- hexagonal diamond silicon: DFT (PBEsol) elastic constant C33 211.6 GPa, elastic constant C44 47.17 GPa, Poisson's ratio ν_H in the Hill approximation 0.233, theoretical Vickers hardness (H_v, empirical model) 9.175 GPa, isotropic aggregate V_P 8.652 km s⁻¹, shear sound speed (polycrystalline) 5.106 km s⁻¹; vs measured: Si (Fd-3m): longitudinal speed of sound 8.43 km/s (approximate), transverse speed of sound 5.84 km/s (approximate); Si (cubic, Fd-3m): Knoop hardness 1150 kgf/mm² (298 K); Si (diamond, Fd-3m): Poisson's ratio 0.22 (single crystal)
- γ-silicon nitride [#227], at p = 20 GPa: r2SCAN meta-GGA calculated E_gap 4.2 eV; vs measured: Si3N4 (Fd-3m) at ambient pressure: band gap 4.85 eV (powder, soft X-ray emission and absorption)
- ordered Sc₀.₅Ga₀.₅N [#166]: r2SCAN0 calculated E_gap 3.7 eV
- Hf₄CN₃ [#65], at the lattice parameters of Ti₄CN₃: revTPSS calculated E_gap 0.0 eV
- ordered Hg₀.₈Zn₀.₂S [#160]: PET-MAD-S 1.6 (machine-learned potential) (remark: without LO-TO splitting) top zone-centre optical mode 317 cm-1
- Mg₃As₂ (magnesium arsenide) [#224], (001)-plane biaxial strain: +0.8%: SCAN calculated smallest valence-to-conduction band gap at the same k-point 1.258 eV; vs measured: unstrained Mg3As2 (cubic, Ia-3): band gap 2.6 eV
- GaAl₆Sb₇ [#119]: DFT (PBE) enthalpy of formation -0.2 eV/atom
- pyrochlore Y₂Mn₂O₇, uniaxial [001] strain of -1.5%: DFT (PBEsol) maximum local spin moment 2.473 μ_B, E_strained − E_unstrained 2.204 meV atom⁻¹, applied uniaxial stress (σ > 0 for tension) -4.235 GPa
- Al₃Ti₃C₄ [#156]: r2SCAN meta-GGA mean density of states in a window of roughly ±0.2 eV centred on E_F 0.468 states/eV per atom
- Ta₂WCN₂ [#6]: r2SCAN meta-GGA volume per atom 11 Å³/atom
- SnI₂ (tin diiodide), 2D sheet: rSCAN E_vac − E_CBM 3.7 eV
- NaAsSSe [#160]: PET-OMAD-S+D3(BJ) (machine-learned potential) bulk modulus B 51 GPa
- NbMoN₂ [#187], at p = 2.5 GPa: DFT (PBEsol) mean density of states in a window of roughly ±0.2 eV centred on E_F 0.385 states/eV per atom
- Sn5Ge3O8 [Cm]: r2SCAN+rVV10 electron band mass 0.39 mₑ
- ordered CuCl₀.₅Br₀.₅ [#38]: GFN1-xTB (tight binding) (remark: doubtful: it relaxed to a cell whose proportions differ from the given one's by over 8%) Debye characteristic temperature from elastic data 168.4 K
- HfTi₂VO₈ [#47], uniaxial [001] strain of -1%: MACE-MPA-0 (machine-learned potential) E_strained − E_unstrained 1.271 meV atom⁻¹, applied uniaxial stress (σ > 0 for tension) -3.676 GPa